Computed values

At the PBEsol level, the AlIn2As2Sb (010) surface (No. 8) (10.8 Å film) shows a calculated direct band gap of 0.934 eV.

According to PBEsol, In3Mn2 (No. 83) (remark: not the ground state) has a formation energy from the elements of 0.27 eV per atom.

At the LDA level, Zr substituting for La in K2AcLaS4 (P2/m) (1 in 4) (remark: doubtful: the moment doesn't fit the electron count, so bands are partly filled on this k-mesh) shows a net μ_spin per cell of 0.506 μ_B and a largest local magnetic moment (spin contribution) of 0.208 μ_B.

According to PBEsol, the (110) surface of RbCuC2 (P4/mmm) (6.3 Å film) has a surface energy of 0.14 J m⁻².

According to HSE12, the tetragonal yttrium orthoniobate (001) surface (No. 88) (10.9 Å film) (remark: doubtful: it includes the strain energy of another functional's geometry) has a surface energy of 0.88 J m⁻².

At the PET-OMAD-S (machine-learned potential) level, SnRh2Y3 (No. 123) shows a G_VRH of 29.89 GPa, a Young's modulus (Voigt–Reuss–Hill average) of 80.36 GPa, a c11 of 123.7 GPa, a c12 of 64.21 GPa, a c13 of 69.27 GPa and a c33 of 122.2 GPa.

According to PET-OMAD-S (machine-learned potential), a neutral nitrogen monovacancy (V(N)) (site 2 of 2) in Zr2Y3N4 (No. 164) (36-atom cell, from the pure elements) has a formation energy of 3.92 eV.

According to r²SCAN+rVV10, the Pt3CoFe2 (110) surface (No. 10) (9.2 Å film) has a net magnetization of 1.67 Bohr magnetons per atom.

According to PBEsol, NbMo2Ir (Ama2) has a calculated bandgap energy of 0.00 eV.

Experimentally, Si3N4 (P31c) has an optical gap of 5.6 eV (powder, diffuse reflectance edge). At the HSE06 level, alpha-trisilicon tetranitride shows a calculated largest Eg near the Fermi energy of 6.141 eV and a calculated energy gap between occupied and unoccupied states of 6.141 eV.

At the MACE-MPA-0 (machine-learned potential) level, a neutral yttrium monovacancy (V(Y)) in ZnRu2YLa (No. 44) (30-atom cell, from the pure elements) shows a formation energy of 2.90 eV.

According to r2SCAN, the AlGaSe3 (11-20) surface (No. 161) (9.7 Å film) (remark: doubtful: it includes the strain energy of another functional's geometry) has a surface energy of 0.19 J m⁻².